Compound; Symmetry; System; Theory; Cell volume per atom [Å³/atom]; measured
SrYAu2Ga2; P-3m1; -; MACE-MPA-0 (machine-learned potential); 23.5; -
LiAg4F5; I4/m; -; SevenNet-0+D3(BJ) (machine-learned potential); 13.1; -
ordered BaZr0.5Ti0.5O3; Fm-3m; -; r²SCAN; 13.7; -
ScAlB2N4; Pm; -; r²SCAN; 8.9; -
AgBaAs; P-6m2; -; LDA; 26.1; AgBaAs (P63/mmc): volume = 27.32 Å³/atom (diffraction)
Zr2Mo3Ir; R-3m; -; AM05; 17.3; -
SrP; Immm; -; PBEsol; 29.2; SrP (P-62m): volume = 28.14 Å³/atom (diffraction)
Ca2Ga2O5; Ima2; -; Hartree-Fock; 12.2; -
ordered YHf0.5Ti1.5Ir2; C222; -0.8% uniaxial strain along [100]; r2SCAN+SOC; 19.7; -
LiNb3O8; C2/c; -; PBEsol; 11.4; LiNb3O8 (P21/c): volume = 11.39 Å³/atom (diffraction)
Ti2PdN; R3m; -; HSE06; 12.5; -
Pb2HfOS3; Immm; -; MACE-MPA-0 (machine-learned potential); 22.4; -